Calculated properties

Crystal	Symmetry	experiment	Method	Atomic volume [Å3/atom]
W3Ge2Si4	C2/m, monoclinic	-	DFT (LDA)	13.7
Zn2TeS	P-4m2, tetragonal	-	revPBE+D3(BJ)	23.1
Sn2GeSi5	P1, triclinic	-	GFN1-xTB (tight binding)	24.4
cubic BAs	-	volume 13.63 Å³/atom (diffraction)	SevenNet-l3i5 (machine-learned potential)	14.0
PdNiGe	P4/nmm, tetragonal	-	DFT-PBEsol	13.3
Cs4NBr	P-43m, cubic	-	MACE-MPA-0 (machine-learned potential)	66.5
A15 Nb3Sn	Pm-3n, cubic	volume 18.64 Å³/atom (diffraction)	DFT (LDA)	17.7
ScInO3	P-3m1, trigonal	-	DFT-PBE	12.1
NaLi2Rh3O6	C2/m, monoclinic	-	SevenNet-l3i5 (machine-learned potential)	10.4
Rb2KAsCl3F3	Fmm2	-	DFT-PBEsol	24.8
GeSiN2O	Cc	-	SevenNet-l3i5 (machine-learned potential)	13.1
Li2AgNbS4	P-42m, tetragonal	-	DFT-PBE	28.1
AgSbTe2	R-3m	AgSbTe2 (P4/mmm): volume 27.91 Å³/atom (293 K, diffraction)	PET-OMAD-S (machine-learned potential)	27.0
Nb3V3Ga2	R32, rhombohedral	-	SevenNet-0 (machine-learned potential)	15.7
Ba6SiGeO10	I-42m, tetragonal	-	rigid-ion Morse (force field)	17.3
Cs2CaZnBr6	Fm-3m, cubic	-	PET-MAD-S 1.6 (machine-learned potential)	33.1